First-principles data

r2SCAN+SOC predicts that rhombohedral Zr3BN in R-3 has a density of electronic states g(E) within roughly 0.2 eV on either side of the Fermi level of 0.667 states/eV per atom.
MVS gives CsZn4P2As in P4/mmm a CBM effective mass of 0.25 m₀.
hybrid DFT (HSE06) predicts that trigonal In3AlN3As in P3m1 has a density of electronic states g(E) within roughly 0.2 eV on either side of the Fermi level of 0.054 states/eV per atom.
r2SCAN+rVV10 predicts that Cs2BaMnBr6 in P-3m1 has an E_f of -2.10 eV/atom.
As measured, unstrained PdSe2 (orthorhombic puckered pentagonal layered, Pbca) has a highest zone-centre phonon of 271.5 cm⁻¹ (300 K, Raman). DFT (r2SCAN) gives 1T-palladium diselenide ([0001], [1-100] shear strain component = +2.25%) (remark: without LO-TO splitting) a highest phonon wavenumber at q = 0 (without LO–TO splitting) of 231 cm⁻¹.
DFT-PBEsol predicts that rhombohedral ordered InP0.4Sb0.6 in R3m has a bulk modulus of 49 GPa.
hybrid DFT (HSE06) predicts that rhombohedral CdMg6S7 in R3m has a theoretical band gap of 3.40 eV.
DFT (LDA) gives tetragonal LaSnO in P4/nmm a density of electronic states g(E) within roughly 0.2 eV on either side of the Fermi level of 0.226 states/eV per atom.